At the DFT (PBEsol) level, KNaMg2Bi2 in P4mm, tetragonal shows a volume of 31.0 Å³ per atom.
At the PET-OMat-S (machine-learned potential) level, Ga2Al2PSb3 in Cm, monoclinic shows a lowest optical phonon at the zone centre (negative if imaginary) of 46.65 cm⁻¹.
According to rev-vdW-DF2, LaAgCdSb2 in P3m1, trigonal has a calculated smallest direct gap of 0.535 eV.
According to r2SCAN meta-GGA, orthorhombic MoB (+0.8% isotropic strain within the (001) plane) has a volume of 10.4 Å³ per atom. When unstrained MoB (I41/amd) is measured, the volume is 10.23 Å³/atom (diffraction).
According to r2SCAN meta-GGA, Ga2Al3P2Bi3 in R3m, rhombohedral (keeping the Ga2Al3P2Sb3 lattice) (remark: doubtful: the gap is so narrow that the bands may be crossed or inverted) has a calculated band gap of 0.09 eV.
At the DFT (PBEsol) level, MgMnAu3Sn in R3m, rhombohedral (remark: not the ground state) shows a net moment of 0.70 μB per atom.
According to DFT (PBEsol), MgZn2Sn2Se5 in R3m, rhombohedral has a lowest optical phonon at the zone centre (negative if imaginary) of 18.91 cm⁻¹.
At the SevenNet-0 (machine-learned potential) level, La2Al3Si in Pmm2, orthorhombic shows a lowest optical phonon at the zone centre (negative if imaginary) of 65.72 cm⁻¹.
At the DD-RSH-CAM+SOC level, FrAu3S2 in P-3m1, trigonal shows a calculated band gap of 3.48 eV.
According to r2SCAN+D3(BJ), Hf3Te2 in I4/mmm, tetragonal (uniaxially strained by +4.5% along [100], zero transverse strain) has a mean distance to the nearest neighbour of 2.965 Å, a shortest distance from Hf to its first shell of neighbours of 2.961 Å and a longest distance from Hf to its first shell of neighbours of 3.848 Å.
At the r2SCAN meta-GGA level, Ba2LaNbO6 in R-3, rhombohedral (-1.6% isotropic strain within the (0001) plane) shows a lattice constant a of 6.060 Å, a lattice constant c of 15.07 Å, a density of 6.262 g/cm³, a mean distance to the nearest neighbour of 2.170 Å, a shortest distance from Nb to its first shell of neighbours of 1.996 Å and a longest distance from Nb to its first shell of neighbours of 1.996 Å.
At the DFT (PBEsol) level, PbSnSSe in R3m, rhombohedral (-0.8% strain applied along the [1-100] axis) (remark: doubtful: the cells may differ in a second way, such as a distortion that only some of them made, so their differences needn't come from the stated change; without LO-TO splitting) shows a top optical phonon of 226 cm⁻¹.